Simulation summary

hybrid DFT (HSE06) gives the Rb_Ba defect (site 1 of 2) in Ba4GaTaO8 (barium gallium tantalum oxide) (Cmmm) (doped with 8.33% rubidium) a theoretical maximum gap around the Fermi energy of 3.460 eV, a theoretical ε(lowest unoccupied) − ε(highest occupied) of 1.491 eV, a cell spin magnetic moment of 1 μB and a max. atomic spin moment m_s of 0.773 μB. r²SCAN50 predicts that the K_La defect in LaNi2O4 (lanthanum nickel oxide) (C2/c) (sublattice concentration 1/4) has a theoretical maximum gap around the Fermi energy of 4.543 eV, a theoretical ε(lowest unoccupied) − ε(highest occupied) of 4.543 eV, a cell spin magnetic moment of 6 μB and a max. atomic spin moment m_s of 1.155 μB. hybrid DFT (HSE06) gives the Fe_Sn defect in Sr2SnO4 (strontium tin oxide) (P42/ncm) (sublattice concentration 1/4) a theoretical maximum gap around the Fermi energy of 1.510 eV, a theoretical ε(lowest unoccupied) − ε(highest occupied) of 1.510 eV, a cell spin magnetic moment of 4 μB and a max. atomic spin moment m_s of 3.576 μB. Experimentally, undoped Sr2SnO4 (Cmce) has an optical gap of 4.6 eV (roughly, at an unstated temperature, by optical absorption). DD-r²SCANH gives the neutral Vac_O defect (site 1 of 5) in SiO2 (Cmc21) (24-atom simulation cell) a theoretical maximum gap around the Fermi energy of 9.603 eV and a theoretical ε(lowest unoccupied) − ε(highest occupied) of 9.603 eV. As measured, undoped SiO2 (quartz, P3121) has a band gap of 9.0 eV (approximate). DD-RSH-CAM gives Se substituting for Si in Zn2SiO4-V (Imma) (1 in 4) a theoretical maximum gap around the Fermi energy of 5.217 eV and a theoretical ε(lowest unoccupied) − ε(highest occupied) of 5.217 eV. In experiments on undoped Zn2SiO4 (willemite, R-3), the band gap is 5.4 eV. TASK gives CaB2C2 (I4/mcm) a theoretical maximum gap around the Fermi energy of 1.016 eV and a theoretical ε(lowest unoccupied) − ε(highest occupied) of 1.016 eV. vdW-DF3-opt1 gives a neutral Pb vacancy in Pb2CdSnSe4 (R-3m) (32-atom cell) a theoretical maximum gap around the Fermi energy of 0.223 eV and a theoretical ε(lowest unoccupied) − ε(highest occupied) of 0.103 eV. hybrid DFT (HSE06) gives Re incorporated on the Sn sublattice in La2Sn2O7 (Fd-3m, cubic) (1 in every 8 substituted) a theoretical maximum gap around the Fermi energy of 2.224 eV, a theoretical ε(lowest unoccupied) − ε(highest occupied) of 2.224 eV and a cell spin magnetic moment of 3 μB. In the lab, undoped La2Sn2O7 (pyrochlore, Fd-3m) shows a band gap of 4.3 eV. MGGAC gives the As_Be defect in BeO (beryllium oxide) (P42/mnm) (sublattice concentration 1/16) a theoretical maximum gap around the Fermi energy of 1.655 eV and a theoretical ε(lowest unoccupied) − ε(highest occupied) of 1.655 eV. In experiments on undoped BeO (wurtzite, P63mc), the band gap is 10.6 eV. PBE0 predicts that the neutral Vac_Cl defect (site 1 of 2) in Rb2PdCl3I (Amm2) (28-atom simulation cell) (remark: doubtful) has a theoretical maximum gap around the Fermi energy of 2.300 eV. DFT-PBEsol predicts that Ga substituting for Zn (site 3 of 3) in CdZn6S7 (C2) (1 in 12) has a theoretical maximum gap around the Fermi energy of 1.605 eV and a theoretical ε(lowest unoccupied) − ε(highest occupied) of 0.000 eV. hybrid DFT (HSE06) gives Zn substituting for Cu in Cu2GaAlS4 (I-42m) (25% Zn) a theoretical maximum gap around the Fermi energy of 1.565 eV and a theoretical ε(lowest unoccupied) − ε(highest occupied) of 0.000 eV. DD-RSH-CAM gives the As_O defect (site 1 of 4) in MgNiP2O7 (C2) (sublattice concentration 1/21) a theoretical maximum gap around the Fermi energy of 3.689 eV, a theoretical ε(lowest unoccupied) − ε(highest occupied) of 3.689 eV, a cell spin magnetic moment of 7 μB and a max. atomic spin moment m_s of 1.858 μB. CAM-B3LYP gives the Mg_Hf defect in HfSe3 (hafnium selenide) (P21/m) (doped with 6.25% magnesium) (remark: doubtful) a theoretical maximum gap around the Fermi energy of 1.981 eV and a theoretical ε(lowest unoccupied) − ε(highest occupied) of 1.981 eV. Experimentally, undoped HfSe3 (ZrSe3 type, P21/m) has an optical gap of 1.02 eV (diffuse reflectance spectroscopy). r²SCAN50 predicts that the neutral Cu_i defect in RbAuS2O8 (P-1) (36-atom simulation cell) (remark: doubtful) has a theoretical maximum gap around the Fermi energy of 5.213 eV. hybrid DFT (HSE06) predicts that the neutral Vac_Se defect (site 5 of 5) in Pb4Sn2Se5Te (P3m1) (36-atom simulation cell) has a theoretical maximum gap around the Fermi energy of 0.253 eV. HSE06+D3(BJ) predicts that the Bi_Sb defect (next to 6 Se) in Sb2Se2Te (R3m) (sublattice concentration 1/14) has a theoretical maximum gap around the Fermi energy of 0.608 eV and a theoretical ε(lowest unoccupied) − ε(highest occupied) of 0.608 eV. DSH gives a neutral P interstitial in SrP4 (P21/c) (30-atom cell) (remark: doubtful: the moment doesn't fit the electron count, so bands are partly filled on this k-mesh) a theoretical maximum gap around the Fermi energy of 0.727 eV, a theoretical ε(lowest unoccupied) − ε(highest occupied) of 0.000 eV, a cell spin magnetic moment of 0.500 μB and a max. atomic spin moment m_s of 0.112 μB. GW (G0W0 from r²SCAN) predicts that the In_Pd defect in BaLa2PdO5 (barium lanthanum palladium oxide) (P4/mbm) (sublattice concentration 1/4) (remark: doubtful) has a theoretical maximum gap around the Fermi energy of 1.757 eV. DFT (r2SCAN) predicts that the Sn_Al defect in Al4PAs2Sb (I-42m) (sublattice concentration 1/16) has a theoretical maximum gap around the Fermi energy of 1.175 eV and a theoretical ε(lowest unoccupied) − ε(highest occupied) of 0.000 eV. M08-SO predicts that FeSi-type RuSi has a theoretical maximum gap around the Fermi energy of 3.314 eV and a theoretical ε(lowest unoccupied) − ε(highest occupied) of 3.314 eV. Experimentally, RuSi (P213) has a band gap of 0.26 eV (electrical transport). hybrid DFT (HSE06) predicts that Ge7Si9 (Cm) has a theoretical maximum gap around the Fermi energy of 1.026 eV and a theoretical ε(lowest unoccupied) − ε(highest occupied) of 1.026 eV. M05-2X gives Mg2Cd5Se2Te5 (Cm) a theoretical maximum gap around the Fermi energy of 3.616 eV and a theoretical ε(lowest unoccupied) − ε(highest occupied) of 3.616 eV. hybrid DFT (HSE06) predicts that K substituting for Sr in LiSrBO3 (P21/c) (1 in 4) has a theoretical maximum gap around the Fermi energy of 5.635 eV, a theoretical ε(lowest unoccupied) − ε(highest occupied) of 0.061 eV, a cell spin magnetic moment of 1 μB and a max. atomic spin moment m_s of 0.221 μB. Experimentally, LiSrBO3 (P21/c) has an optical gap of 5.81 eV (powder, Gd-doped phosphor study, sol-gel, diffuse reflectance). r²SCAN0 gives a neutral As-on-Sb antisite in Cs4Au2AsSb (Amm2) (32-atom cell) a theoretical maximum gap around the Fermi energy of 2.359 eV and a theoretical ε(lowest unoccupied) − ε(highest occupied) of 2.359 eV. DD-PBE0 predicts that wolframite-type ScNbO4 has a theoretical maximum gap around the Fermi energy of 5.508 eV and a theoretical ε(lowest unoccupied) − ε(highest occupied) of 5.508 eV. Experimentally, it has a band gap of 4.8 eV (monoclinic wolframite-type, powder, UV-vis diffuse reflectance). r²SCAN0 predicts that InGa2PAs2 (P3m1) has a theoretical maximum gap around the Fermi energy of 1.585 eV and a theoretical ε(lowest unoccupied) − ε(highest occupied) of 1.585 eV. hybrid DFT (HSE06) gives the Sn_As defect (site 2 of 2) in Ti3Ni4As4 (titanium nickel arsenide) (I-42m) (sublattice concentration 1/12) (remark: doubtful: the run may have ended in a false, metastable or unconverged electronic or spin state) a theoretical maximum gap around the Fermi energy of 0.552 eV, a theoretical ε(lowest unoccupied) − ε(highest occupied) of 0.000 eV, a cell spin magnetic moment of 0.500 μB and a max. atomic spin moment m_s of 0.094 μB. DFT-PBEsol predicts that the Pb_Ag defect (site 2 of 2) in Ba2Ag2Se3 (barium silver selenide) (P-1) (sublattice concentration 1/8) has a theoretical maximum gap around the Fermi energy of 0.958 eV and a theoretical ε(lowest unoccupied) − ε(highest occupied) of 0.050 eV. hybrid DFT (HSE06) gives a K-for-Rb substitution (8-fold site) in MgRb3H5 (I4/mcm) (1 in every 12 substituted) a theoretical maximum gap around the Fermi energy of 4.062 eV and a theoretical ε(lowest unoccupied) − ε(highest occupied) of 4.062 eV. DFT (r2SCAN) gives the neutral Ag_Ga defect (site 1 of 2) in NaAgGa2S4 (sodium silver gallium sulfide) (I-4) (32-atom simulation cell) a theoretical maximum gap around the Fermi energy of 1.883 eV and a theoretical ε(lowest unoccupied) − ε(highest occupied) of 0.000 eV. DFT (r2SCAN) gives the Na_Cd defect in stannite Cu2CdSnS4 (sublattice concentration 1/4) a theoretical maximum gap around the Fermi energy of 0.478 eV and a theoretical ε(lowest unoccupied) − ε(highest occupied) of 0.000 eV. When undoped Cu2CdSnS4 (tetragonal, I-42m) is measured, the band gap is 1.39 eV.